1. La36NbO72W5 [P-1, triclinic]: r2SCAN (remark: the magnetic order is undecided) largest atomic moment 0.03 μB, magnetisation 0.01 T, size of the spin polarisation at Fermi level 52 %
2. ZnGa [Cmcm]: r2SCAN volume 16.0 Å³ per atom
3. AgPd6Ta [P4/mmm, tetragonal], C at an interstitial site (C_i): r2SCAN binding energy of one added C atom -0.89 eV, volume that one added C atom takes up 8.6 Å³, change of the cell's net moment with one C atom added 0.00 μB
4. La4Si2Sn5 [P2/m, monoclinic], (10-1) facet: r2SCAN work function 3.99 eV
5. B4MoTa2Ti3 [Amm2, orthorhombic], (131) facet: r2SCAN surface energy 3.14 J/m²
6. Pt8V [I4/mmm, tetragonal], (411) facet: r2SCAN work function 5.34 eV
7. C2CrSc [P63/mmc, hexagonal]: r2SCAN volume 10.4 Å³ per atom
8. Ge4Ta3Zr2 [P21/c, monoclinic]: r2SCAN, with the LDA for the positron positron lifetime in the perfect crystal 139 ps
9. InAlSe2 [I4/mcm]: HSE06 calculated least direct gap 0.43 eV, calculated band gap with spin-orbit coupling 0.18 eV
10. Pb5Zr4TiO15 (PZT 80/20) [Cm, monoclinic], (11-1) facet: r2SCAN surface energy 1.02 J/m²
11. YAg8Ga7O16 [P1], (111) surface: r2SCAN (remark: may be polar) surface energy 0.92 J/m²
12. pyrochlore yttrium hafnate, neutral vacant Hf site (Va_Hf), Hf-rich limit: r2SCAN formation energy 14.99 eV
13. Be2Sn2AsP3 [C2]: DD-RSH-CAM with spin-orbit coupling calculated excess of the least direct gap over the band gap by DD-RSH-CAM 0.08 eV
14. FeIr3 [Pm-3m, cubic]: r2SCAN bulk modulus 307 GPa
15. ordered Ga0.25Al0.75N [Pm, monoclinic], Ga-site Co (Co_Ga): the study of a defect (r2SCAN, against HSE06's band edges) defect's formation energy in mid-gap, under the growth that favours it 2.45 eV
16. LaS3Sb [P21/c, monoclinic]: G0W0@r2SCAN (with r2SCAN's spin-orbit coupling added) calculated least direct gap by G0W0 with spin-orbit coupling 3.04 eV, calculated excess of the least direct gap over the band gap by G0W0 with spin-orbit coupling 0.33 eV
17. ClO3SeTb [Pnma, orthorhombic]: HSE06 (remark: 4f levels left out) calculated least direct gap 6.23 eV
18. Ba2MgMoO6 [Fm-3m]: r2SCAN calculated band gap 2.50 eV; vs expt.: band gap = 2.7 eV (powder, diffuse reflectance)
19. Fe13Ga3 [Amm2]: r2SCAN density 8.02 g/cm³, energy above competing phases 15 meV/atom, cohesive energy 4.41 eV/atom, states at Fermi level 0.57 per eV per atom
20. CuEr2Ge4O12 [P-1, triclinic]: r2SCAN volume 13.0 Å³ per atom; vs expt.: volume = 13.07 Å³/atom (diffraction)
21. CuAu-I-type MnPd, (101) facet, slab: large: learned potential, on a structure that it relaxed and DFT didn't adsorption energy of CO by a learned potential, on a structure that it relaxed and DFT didn't -0.69 eV
22. NaCuSe [P4/nmm]: HSE06 calculated band gap 1.29 eV
23. O6Ru2Sr [P-31m, trigonal], (11-22) facet: r2SCAN surface energy 0.90 J/m²
24. Hf4CN [Imma]: r2SCAN volume 15.9 Å³ per atom